Calculations on cubic BAs (F-43m) (-1.6% biaxial strain in the (111) plane) with GW (G0W0 from PBE) yield a calculated lowest direct bandgap of 3.840 eV. Experimentally, unstrained BAs (zinc blende, F-43m) has a smallest direct gap of 4.12 eV (300 K, spectroscopic ellipsometry). With DFT-HSE06, we obtain for wurtzite SiGe (P63mc) ((0001) in-plane biaxial strain of +2.4%) a calculated lowest direct bandgap of 0.677 eV. With PET-OMat-S (machine-learned potential), we obtain for PtGeO2 (R-3m) a bulk modulus B_0 of 141 GPa. With DFT-PBEsol, we obtain for β′-TiNi2Al a volume per atom of 12 Å3/atom. Calculations on hexagonal close-packed lutetium with DFT-PBEsol yield a minimum optical phonon frequency ω_min at the Γ point (imaginary modes negative) of 73.18 cm⁻¹, a phonon-limited basal-plane resistivity at 300 K of 53.37 uOhm cm, a phonon-limited resistivity along the c axis at 300 K of 24.47 uOhm cm, an electron-phonon mass enhancement parameter λ of 0.571 and a mean free path l_e of conduction electrons at 300 K of 2.705 nm. Experimentally, it has a resistivity of 76.6 μΩ cm (in the basal plane, 295 K, handbook value), a resistivity of 34 μΩ cm (single crystal, along c, at normal temperature) and an electron–phonon coupling constant of 0.31. Calculations on chalcopyrite copper indium telluride (at 1.5 GPa) with DFT-PBEsol yield a change in cell volume of -2.717 %. With DFT (LDA), we obtain for Li2AgPb (F-43m) a N(E) within ~0.2 eV of E_F of 0.256 states/eV per atom and a mean Fermi velocity ⟨v_F⟩ of 10.46 10⁵ m/s. Calculations on Ni3SnIn2 (P-6m2) with DFT-PBEsol yield an intrinsic resistivity at 300 K of 10 uOhm cm. Calculations on Ba2NCl (R-3m) with DFT-PBEsol yield a ρ_calc of 5.035 g/cc, an average nearest-neighbor distance of 2.888 Å, a length of lattice vector a of 4.046 Å, a lattice parameter c of 22.62 Å and an average distance from the N site to its 6 nearest neighbors of 2.757 Å. Calculations on CdHgS2 (P-4m2) with PET-MAD-S 1.6 (machine-learned potential) yield a minimum optical phonon frequency ω_min at the Γ point (imaginary modes negative) of 27.54 cm⁻¹, an average lattice thermal conductivity at 300 K of 1.023 W/m-K, a κ_L (⊥ c, 300 K) of 1.179 W/m-K, a lattice contribution to the c-axis thermal conductivity at 300 K of 0.711 W/m-K and a κ_l,avg (300 K, no isotope scattering) of 1.031 W/m-K. With DFT-PBEsol, we obtain for CaMg2Sb2 (P-3m1) (-1.5% biaxial strain in the (0001) plane) a minimum optical phonon frequency ω_min at the Γ point (imaginary modes negative) of 79.42 cm⁻¹, an average lattice thermal conductivity at 300 K of 5.410 W/m-K, a κ_L (⊥ c, 300 K) of 5.282 W/m-K, a lattice contribution to the c-axis thermal conductivity at 300 K of 5.665 W/m-K and a κ_l,avg (300 K, no isotope scattering) of 5.468 W/m-K. As measured, unstrained CaMg2Sb2 (P-3m1) has a thermal conductivity of 4.55 W/(m K) (polycrystal, 295 K, laser flash). With PET-OMat-S (machine-learned potential), we obtain for 4H-silver ((0001) in-plane biaxial strain of -1.5%) an energy difference ΔE with respect to the unstrained lattice of 4.052 meV/atom and an average in-plane stress (tensile positive) of -2.424 GPa.